formula; space group; system; experiment; theory; result
InGaO3; Cm; +1.5% uniaxial strain along [010]; -; DFT-PBEsol; "cell length a 12.13 Å; length of lattice vector b 3.227 Å; unit-cell edge length c 6.418 Å; volumetric mass density 6.401 g/cc; mean nearest-neighbor separation 1.958 Å; minimum first-shell distance around Ga 1.883 Å"
BaCuP; P63/mmc; -0.5% uniaxial strain along [0001]; unstrained BaCuP (P63/mmc): a = 4.239 Å (X-ray diffraction); DFT (LDA); "cell length a 4.096 Å; unit-cell edge length c 9.106 Å; volumetric mass density 5.821 g/cc; mean nearest-neighbor separation 2.670 Å; minimum first-shell distance around Ba 3.282 Å; distance from Ba to its farthest first-shell neighbor 3.282 Å"
Co5PdNi4; P3m1; -0.75% biaxial strain in the (0001) plane; -; DFT-PBEsol; "cell length a 2.484 Å; unit-cell edge length c 20.19 Å; volumetric mass density 9.788 g/cc; mean nearest-neighbor separation 2.432 Å; minimum first-shell distance around Ni 2.421 Å; distance from Ni to its farthest first-shell neighbor 2.651 Å"
Bi2SeTe2; Cm; -; Bi2SeTe2 (kawazulite, R-3m): density = 7.5 g/cm³; r2SCAN+D3(BJ); "cell length a 15.53 Å; length of lattice vector b 4.230 Å; unit-cell edge length c 9.975 Å; volumetric mass density 7.647 g/cc; mean nearest-neighbor separation 2.888 Å; lattice parameter β (conventional cell) 94.49 degrees"